When EuCuP (space group P6₃/mmc, #194) (on the lattice of BaCuP) is calculated with LDA, the nearest-neighbor distance averaged over all atoms is 2.670 Å and the average Eu-site bond length (12 nearest neighbors) is 3.288 Å.

When VTaNbC₃ (space group P3m1, #156) is calculated with PBEsol, the ρ_0λ along c is 9.747 10⁻¹⁶ Ω m².

We ran PBE on YScGa₂N₄ (space group Cm, #8) (at 6 GPa) (remark: doubtful) and found that its hole effective mass m_h* harmonically averaged over directions is 1.999 m_0.

We ran revPBE on SrHfH₆ (space group R-3m, #166) (remark: doubtful: it includes the strain energy of another functional's geometry) and found that its ΔH_f is -0.13 eV per atom.

When Ba₅Bi₃ (space group P6₃/mcm, #193) (+1% uniaxial strain along [1-100]) is calculated with PBEsol (remark: doubtful), the near-Fermi-level density of states (DOS, window half-width ≈ 0.4 eV) is 0.450 states/eV per atom.

We ran PBE on LiLaBi₂ (space group P4/nmm, #129) (+1.5% uniaxial strain along [110]) and found that its atomic volume is 28.7 A^3/atom.

When Mg₂SbSe₂ (space group P6₃/mmc, #194) is calculated with r2SCAN+D3(BJ), the ρ is 4.380 g cm⁻³, the nearest-neighbor distance averaged over all atoms is 2.644 Å, the a is 4.107 Å, the c-axis length is 17.05 Å and the average Se-site bond length (3 nearest neighbors) is 2.519 Å.

We ran PBE on pyrargyrite (Ag₃SbS₃) (at 0.5 GPa) and found that its wavenumber of the lowest-lying optical phonon at the Brillouin zone centre (negative if imaginary) is 15.76 1/cm, its one-third of the trace of the high-frequency dielectric tensor is 9.011 and its direction-averaged n(0) is 3.002. In experiments on Ag3SbS3 (pyrargyrite, R3c) at ambient pressure, the refractive index is 3.1 (at 589 nm).

We ran LDA on antifluorite Mg₂Sn and found that its ΔH_f is -0.25 eV per atom. Measurements on Mg2Sn (Fm-3m) find a formation enthalpy of -76.57 kJ/mol (antifluorite, 300 K).

We ran PET-OMat-S (machine-learned potential) on PdNi₃ (space group Fm-3m, #225) (remark: without LO-TO splitting) and found that its highest Γ-point phonon frequency is 229 1/cm.

We ran LAK on Pb₃CGe₂ (space group P3m1, #156) and found that its ΔH_f is 0.76 eV per atom.

When TaVO₅ (space group Cm, #8) is calculated with PBE, the hole effective mass m_h* harmonically averaged over directions is 2.163 m_0.

We ran PET-OMAD-S (machine-learned potential) on SiSn (space group Cm) and found that its atomic volume is 26.6 A^3/atom.

When RhCo₃ (space group Pmm2, #25) is calculated with MACE-MPA-0 (machine-learned potential) (remark: without LO-TO splitting), the highest Γ-point phonon frequency is 252 1/cm.

We ran MACE-MPA-0 (machine-learned potential) on PtNi3Si4 (space group Pm) (+1.2% biaxial strain in the (010) plane) and found that its E_strain is 1.724 meV per atom and its mean in-plane stress σ_∥ (positive = tensile) is 1.767 GPa.

When ordered Hf₀.₄Zr₀.₆O₂ (space group R-3m, #166) (at 2.5 GPa) is calculated with PBE, the electron effective mass is 1.03 m_0.

We ran PBEsol on Fe₂CoPt₂Ir₃ (space group Pmm2, #25) (-3% biaxial strain in the (010) plane) and found that its near-Fermi-level density of states (DOS, window half-width ≈ 0.2 eV) is 1.150 states/eV per atom, its spin polarisation in the vicinity of the Fermi level is -2.63 %, its maximum local spin moment is 2.725 μ_B and its mean in-plane stress σ_∥ (positive = tensile) is -14.24 GPa.

We ran LAK on L12 Ni3Fe (space group Pm-3m) (+3% biaxial strain in the (001) plane) and found that its atomic volume is 11.8 A^3/atom. Experiment gives unstrained Ni3Fe (Pm-3m) a volume of 11.14 Å³/atom (diffraction).

When Ca2ZrTiO6 (space group P4/mmm) (at 9 GPa) is calculated with rigid-ion Morse (force field), the atomic volume is 12.3 A^3/atom.

When LiAg₃Cl₂Br₂ (space group P4mm, #99) (+1% uniaxial strain along [100]) is calculated with PBE, the c-axis length is 11.31 Å, the ρ is 5.069 g cm⁻³, the nearest-neighbor distance averaged over all atoms is 2.693 Å, the smallest first-neighbour distance of chlorine is 2.454 Å, the first-shell Cl bond distance (max.) is 2.854 Å and the mean ε_trans is -0.417 %.

When Sc₃InAl₂N₆ (space group P4mm, #99) (+0.8% biaxial strain in the (001) plane) is calculated with PBE, the lattice strain perpendicular to the (001) planes is -0.621 %.

We ran PBE+D3 on cubic CsPbCl3 (space group Pm-3m) and found that its hole effective mass m_h* harmonically averaged over directions is 0.178 m_0.

When TiNb₄Ru₅ (space group P4/mmm, #123) is calculated with PBEsol, the atomic volume is 15.2 A^3/atom.

We ran GFN1-xTB (tight binding) on ordered Ge₀.₈₇₅Sn₀.₁₂₅ (space group P3m1, #156) (+3% biaxial strain in the (0001) plane, other dimensions held) and found that its wavenumber of the lowest-lying optical phonon at the Brillouin zone centre (negative if imaginary) is 35.98 1/cm.

When cubic Na₃PSe₄ (space group I-43m, #217) is calculated with r2SCAN, the ν_VRH is 0.375, the v_L (polycrystal) is 3.002 km/s, the isotropic aggregate V_S is 1.344 km/s and the Debye characteristic temperature from elastic data is 155.6 K.

We ran PBE on InBNSb (space group P3m1) and found that its atomic volume is 17.7 A^3/atom.

When Lu₄Cr₃Ga₁₆ (space group P4/mmm, #123) is calculated with PBE, the ΔH_f is -0.31 eV per atom.

When ordered Ge₀.₅Si₀.₅C (space group P3m1, #156) is calculated with PBEsol, the wavenumber of the lowest-lying optical phonon at the Brillouin zone centre (negative if imaginary) is 133.4 1/cm, the one-third of the trace of the high-frequency dielectric tensor is 7.582, the direction-averaged n(0) is 2.754 and the birefringence (n_e − n_o) is 0.061.

When NaCl-type ErP is calculated with WC (remark: not the ground state; doubtful: the run may have ended in a false, metastable or unconverged electronic or spin state), the near-Fermi-level density of states (DOS, window half-width ≈ 0.2 eV) is 8.386 states/eV per atom, the avg. Fermi velocity v_F is 0.353 10⁵ m/s and the spin polarisation in the vicinity of the Fermi level is -95.92 %.

We ran WC on Hf2Nb3CN4 (space group Immm) and found that its near-Fermi-level density of states (DOS, window half-width ≈ 0.2 eV) is 0.397 states/eV per atom.

We ran PBE+D3(BJ) on AgBiO₂ (space group P4mm, #99) (on the lattice of AuBiO2) and found that its nearest-neighbor distance averaged over all atoms is 2.287 Å and its average Ag-site bond length (4 nearest neighbors) is 2.339 Å.

When rock salt InN (space group Fm-3m, #225) is calculated with PBEsol, the atomic volume is 12.5 A^3/atom. In the lab, InN (P63mc) shows a volume of 15.39 Å³/atom (diffraction).